compound	symmetry	case	observed	functional	remark	result
GeSi2	P-3m1, No. 164	at p = 1.5 GPa	-	GFN1-xTB (tight binding)	-	calculated VBM–CBM gap 0.4 eV
IrTiYZn	F-43m, No. 216	fixed YScIrZn cell	-	r²SCAN-L	-	N(E) within ~0.2 eV of EF 0.792 states/eV per atom; mean magnitude of the group velocity on the Fermi surface 2.583 10⁵ m/s
Al2Co2SiSn	Imma, No. 74	-	-	PBEsol+DMFT	-	largest local d moment surviving at long times in the paramagnet 0.280 Bohr magnetons; maximum short-time (τ = 0) d-shell moment 1.338 Bohr magnetons; ratio of the quasiparticle effective mass to the band mass 1.510
SnTe4Tl2Zn2	C2/m, No. 12	-	-	r²SCAN+SOC	doubtful	conduction-band effective mass 0.22 m₀
BaFNaTe	P4/nmm, No. 129	-	-	DFT (PBEsol)	doubtful	harmonic mean of the directional hole effective masses 0.688 m₀
PtTa7	I4/mmm, No. 139	uniaxial ε_[100] = -1.5%, ε⊥ = 0	-	DFT (PBEsol)	-	softest optical mode frequency at q = 0 (negative if unstable) 106.5 cm-1
Cu3Si	Pm-3m, No. 221	fixed Cu3Ge cell	-	PBEsol+SOC	-	N(E) within ~0.2 eV of EF 0.316 states/eV per atom; mean magnitude of the group velocity on the Fermi surface 9.348 10⁵ m/s
Ba2NaO4Sc	P4/mmm, No. 123	-	-	r²SCAN+D3(BJ)-ATM	-	average volume per atom 19 Å^3/atom
CSeTiZr	P-6m2, No. 187	-	-	DFT (PBEsol)	-	elastic stiffness constant C33 322.5 GPa; elastic stiffness constant C44 145.6 GPa; ν_VRH 0.216; longitudinal sound speed in the polycrystalline material 7.059 km/s; polycrystalline transverse sound velocity 4.250 km/s; Debye temperature (elastic) 573.8 K
BeCd2Se3	Cc, No. 9	-	-	PET-OMat-S (machine-learned potential)	-	softest optical mode frequency at q = 0 (negative if unstable) 42.09 cm-1
Ag3Au	I4/mmm, No. 139	-2% (001) biaxial strain	-	r²SCAN+D3(BJ)-ATM	-	average volume per atom 17 Å^3/atom
GeO4Si	P1, No. 1	-0.5% (100) biaxial strain	-	DFT (r2SCAN)	-	softest optical mode frequency at q = 0 (negative if unstable) 65.83 cm-1; mean clamped-ion dielectric constant 2.653; directionally averaged long-wavelength refractive index 1.629
As2Pt	C2/c, No. 15	-	-	DFT (LDA)	without LO-TO splitting	maximum zone-center phonon frequency (no LO-TO splitting) 296 cm-1
HfSe3	P21/m, No. 11	uniaxial ε_[010] = +1.5%, ε⊥ = 0	unstrained HfSe3 (P21/m): band gap = 1.02 eV	HISS	-	calculated VBM–CBM gap 1.4 eV
In3RhSc3Si2	P-62m, No. 189	-	-	PET-OMAD-S (machine-learned potential)	-	VRH shear modulus G 49.74 GPa; VRH-averaged elastic modulus E 127.8 GPa; elastic stiffness constant C11 160.6 GPa; elastic stiffness constant C12 66.67 GPa; elastic stiffness constant C13 75.14 GPa; elastic stiffness constant C33 137.4 GPa
Zr3N4	R-3m	-0.8% biaxial strain in the (0001) plane	unstrained Zr3N4 (cubic Th3P4 type, I-43d): band gap = 1.6 eV (direct; spectroscopy combined with theory, soft X-ray spectroscopy)	mBJ	-	calculated smallest direct gap 1.683 eV
AuClRb2	Fm-3m, No. 225	-	-	DFT (PBEsol)	without LO-TO splitting	maximum zone-center phonon frequency (no LO-TO splitting) 85 cm-1
Al2Ru	I4/mmm, No. 139	-	-	PBEsol+DMFT	-	largest local d moment surviving at long times in the paramagnet 0.068 Bohr magnetons; maximum short-time (τ = 0) d-shell moment 1.383 Bohr magnetons; ratio of the quasiparticle effective mass to the band mass 1.099
Be3CdSe7Zn3	R3m, No. 160	-	-	HISS	-	calculated smallest direct gap 2.701 eV
HfNbO4	I41md, No. 109	-	-	DFT (r2SCAN)	-	softest optical mode frequency at q = 0 (negative if unstable) -34.25 cm-1
CsK3Au2Sb2	Pm	-	-	DFT (r2SCAN)	doubtful	low-frequency dielectric constant 12
Ni2InAuSn2	P-4m2	on the lattice of Cu2InAuSn2	-	HISS	without LO-TO splitting	maximum zone-center phonon frequency (no LO-TO splitting) 182 cm-1
Cs2GeHgS4	C2, No. 5	-	-	DFT (r2SCAN)	-	low-frequency dielectric constant 10
MgAg2SnTe4	I-42m	-	-	DFT (PBEsol)	-	average volume per atom 33 Å^3/atom